Calculated properties

Task: estimate the r²SCAN result for VThO4Cl in #12.
Answer: energy separation between the two highest valence bands 0.14 eV

Task: estimate the r2SCAN+rVV10 result for SnHfNa2Te4 in #10.
Answer: reflectance dip wavelength 570 nm and reflectance at the dip 30 %

Task: estimate the r²SCAN result for CeRbON in #160.
Answer: nearest-neighbour bond length d(Ce–N) 2.32 angstrom, nearest-neighbour bond length d(Ce–O) 2.40 angstrom and nearest-neighbour bond length d(Rb–O) 3.04 angstrom

Q: What does GW (G0W0 from r2SCAN) give for TiNaRb2F6 in #71?
A: The theoretical energy band gap is 4.65 eV.

Task: estimate the r²SCAN result for Er6Zn23 in Fm-3m.
Answer: bulk modulus B_0 89 GPa

Task: estimate the r²SCAN result for Pt2TmB in #180.
Answer: interband ε_2 averaged over 800–2500 nm 34

Task: estimate the r²SCAN result for Ag2Ga3 in P-3m1.
Answer: ρ × λ (worst axis) 9.90 ×10⁻¹⁶ Ω m²

Task: estimate the HSE result for SnKAs in #186.
Answer: theoretical minimum direct band gap 0.92 eV, theoretical E_g (with SOC) 0.87 eV and theoretical minimum direct band gap with spin-orbit coupling 0.89 eV
In the lab, it shows a band gap of 0.65 eV (powder, diffuse reflectance).

Q: What does r2SCAN+rVV10 give for Sn4AgSe8 in #166?
A: The Se 4p-band center vs. E_F (occupied states) is -3.13 eV.

Q: What does r²SCAN give for CaAu2GaAl in I-4m2?
A: The real permittivity ε′ at 633 nm is -13 and the imaginary part of the dielectric constant at a wavelength of 633 nm is 14.

Q: What does r²SCAN give for ordered Ta0.5Nb0.5O2 in #109?
A: The average Bader volume of Ta is 9.7 Å³, the average Bader volume of Nb is 10.9 Å³ and the average Bader volume of O is 12.6 Å³.

Q: What does r2SCAN+rVV10 give for C19H15BiO4S in #2?
A: The average Bader volume of H is 6.7 Å³, the average Bader volume of C is 11.1 Å³, the average Bader volume of Bi is 24.0 Å³, the average Bader volume of O is 15.8 Å³ and the average Bader volume of S is 7.3 Å³.